First-principles data

According to rev-vdW-DF2, SnP2Se2S4 in P1 has a V/N of 23.8 Å3/atom.
According to DFT (PBE), NiO<sub>2</sub>Sr in Cmcm has a V/N of 14.3 Å3/atom. Measurements on NiO2Sr (Cmcm) find a volume of 14.34 Å³/atom (diffraction).
At the r2SCAN+U level, Mn<sub>2</sub>NiO<sub>6</sub>Sb in P1 shows an energy of antiparallel relative to parallel spins with identical cell and atomic positions of -21.9 meV per magnetic atom, a Δ(E<sub>AFM</sub> − E<sub>FM</sub>) per +1% volumetric strain of 1.08 meV per magnetic atom, a volume change on going from antiparallel to parallel spin order of 0.28 % and a FM/AFM ratio of local magnetic moment magnitudes of 1.01.
At the DFT (r2SCAN) level, BIr<sub>3</sub>Ta in Pm-3m shows an E<sub>f</sub> of -0.12 eV/atom.
According to DFT (r2SCAN), As<sub>2</sub>Ce<sub>2</sub>Ni in P6<sub>3</sub>/mmc has an E<sub>f</sub> of -1.37 eV/atom.
At the r2SCAN+rVV10 level, Ag<sub>2</sub>BiSe<sub>4</sub>Y in R-3m shows an energy relative to the most stable decomposition products of 18 meV/atom.
According to DFT (PBE), Cs2NaYF6 in Fm-3m has a shear modulus of elasticity of 16.1 GPa and a Young's modulus of 41 GPa.
According to DFT (PBE), MgPd2Al in Fm-3m has a density of 7.20 g cm⁻³, an E<sub>coh</sub> per atom of 3.91 eV/atom and a DOS(E<sub>F</sub>) of 0.38 per eV per atom.
At the HSEsol level, NaPZn in P4/nmm shows a V/N of 18.4 Å3/atom.
At the r2SCAN linear response, Monte Carlo level, K<sub>2</sub>O<sub>6</sub>TcW in P4/mmm (transition: Néel) shows an AFM transition temperature T_N from linear-response J<sub>ij</sub> of 707 K.
According to r2SCAN+rVV10, CsNiCl3-type cesium cadmium tribromide has a V/N of 33.6 Å3/atom. When CsCdBr3 (P63mc) is measured, the volume is 34.87 Å³/atom (293 K, diffraction).
According to DFT (PBE), As<sub>6</sub>Ir<sub>3</sub>Lu<sub>4</sub>Ru<sub>4</sub> in I4/mmm has a V/N of 16.9 Å3/atom.
At the DFT (r2SCAN) level, PtIn in P6/mmm shows a shear modulus of elasticity of 62.9 GPa and a Young's modulus of 164 GPa.
At the HSEsol level, bromargyrite (silver monobromide) shows a V/N of 23.3 Å3/atom. Experiment gives it a volume of 24.04 Å³/atom (diffraction).
According to r2SCAN+rVV10, AcLiSe<sub>2</sub> in P3m1 has a magnetic moment of 0.00 μB per atom.
According to r2SCAN+U+rVV10, zinc manganese oxide in I4<sub>1</sub>/amd has a magnetic moment of 0.00 μB per atom.
At the hybrid DFT (HSE06) level, SrLa2Se4 in I-42d shows a calculated E<sub>g</sub> of 2.67 eV.
At the r2SCAN+rVV10 level, NiSeTa<sub>4</sub>W<sub>4</sub> in P4/nmm shows an E<sub>f</sub> of -0.23 eV/atom.
According to DFT (r2SCAN), AlCaZn in P6<sub>3</sub>/mmc has a calculated E<sub>g</sub> of 0.00 eV.
According to DFT (r2SCAN), CoCuLu<sub>2</sub>O<sub>6</sub> in P2<sub>1</sub>/c has a density of 9.22 g cm⁻³ and an E<sub>coh</sub> per atom of 5.86 eV/atom.
At the r2SCAN+U+rVV10 level, Mn₂OHF₃ in Pm shows a V/N of 11.3 Å3/atom.
At the r2SCAN+rVV10 level, As<sub>2</sub>Se<sub>2</sub>Te in Cm shows an E<sub>f</sub> of -0.04 eV/atom.
At the DFT (r2SCAN) level, Fe<sub>2</sub>O<sub>6</sub>Sb in P2<sub>1</sub> shows a V/N of 10.7 Å3/atom.
At the hybrid DFT (HSE06) level, ClLiO<sub>3</sub>S in P1 shows a calculated E<sub>g</sub> of 6.44 eV.